We ran DFT (r2SCAN) on GdCo₂Ge₂ [I4/mmm, #139] and found that its highest magnetic moment on any atom is 7.12 μB, its magnetisation μ_0M is 0.00 T, its absolute DOS spin polarization at E_F is 0.00 % and its energy gain of the FM state over the most stable alternative spin configuration is -25 meV per magnetic atom.
When FeTi₂O₅ [C2/c, #15] is calculated with DFT (r2SCAN), the highest magnetic moment on any atom is 3.50 μB, the magnetisation μ_0M is 0.00 T and the energy gain of the FM state over the most stable alternative spin configuration is -25 meV per magnetic atom.
We ran r2SCAN+U on La₄MgMo₂O₁₂ [P1̄, #2] and found that its highest magnetic moment on any atom is 0.49 μB, its magnetisation μ_0M is 0.00 T and its energy gain of the FM state over the most stable alternative spin configuration is -1 meV per magnetic atom.
We ran DFT (r2SCAN) on BaFe₄O₇ [P6₃/m, #176] and found that its highest magnetic moment on any atom is 3.80 μB, its magnetisation μ_0M is 0.00 T and its energy gain of the FM state over the most stable alternative spin configuration is -411 meV per magnetic atom.
When CrFeP [Pnma, #62] is calculated with DFT (r2SCAN), the highest magnetic moment on any atom is 2.64 μB, the magnetisation μ_0M is 0.00 T and the energy gain of the FM state over the most stable alternative spin configuration is -297 meV per magnetic atom.
When RbYMnTe3 [Cmcm] is calculated with r2SCAN+rVV10, the highest magnetic moment on any atom is 4.25 μB, the magnetisation μ_0M is 0.00 T and the energy gain of the FM state over the most stable alternative spin configuration is -61 meV per magnetic atom.
We ran hybrid DFT (HSE06) on huntite-type LaFe₃(BO₃)₄ and found that its highest magnetic moment on any atom is 4.06 μB, its magnetisation μ_0M is 0.00 T and its energy gain of the FM state over the most stable alternative spin configuration is -13 meV per magnetic atom.
We ran DFT (r2SCAN) on TlNiS [P4/nmm] (remark: the magnetic order is undecided) and found that its highest magnetic moment on any atom is 0.79 μB, its magnetisation μ_0M is 0.00 T, its absolute DOS spin polarization at E_F is 0.00 % and its energy gain of the FM state over the most stable alternative spin configuration is -2 meV per magnetic atom.
We ran r2SCAN+U on Ba₂VO₄ [I4/mmm, #139] and found that its highest magnetic moment on any atom is 0.78 μB, its magnetisation μ_0M is 0.00 T and its energy gain of the FM state over the most stable alternative spin configuration is -51 meV per magnetic atom.
We ran DFT (r2SCAN) on wolframite-type NiMoO4 [P2/c] and found that its highest magnetic moment on any atom is 1.60 μB, its magnetisation μ_0M is 0.00 T and its energy gain of the FM state over the most stable alternative spin configuration is -22 meV per magnetic atom. Experiment gives NiMoO4 (C2/m) an ordered moment of 1.62 μB (for Ni, 1.5 K, neutron powder diffraction).
We ran r2SCAN+U on NaV₃O₇ [Pnma, #62] and found that its highest magnetic moment on any atom is 0.67 μB, its magnetisation μ_0M is 0.00 T and its energy gain of the FM state over the most stable alternative spin configuration is -8 meV per magnetic atom.
When RhO2 [P42/mnm] is calculated with DFT (r2SCAN) (remark: the magnetic order is undecided), the highest magnetic moment on any atom is 0.33 μB, the magnetisation μ_0M is 0.27 T, the absolute DOS spin polarization at E_F is 22 % and the energy gain of the FM state over the most stable alternative spin configuration is 1 meV per magnetic atom.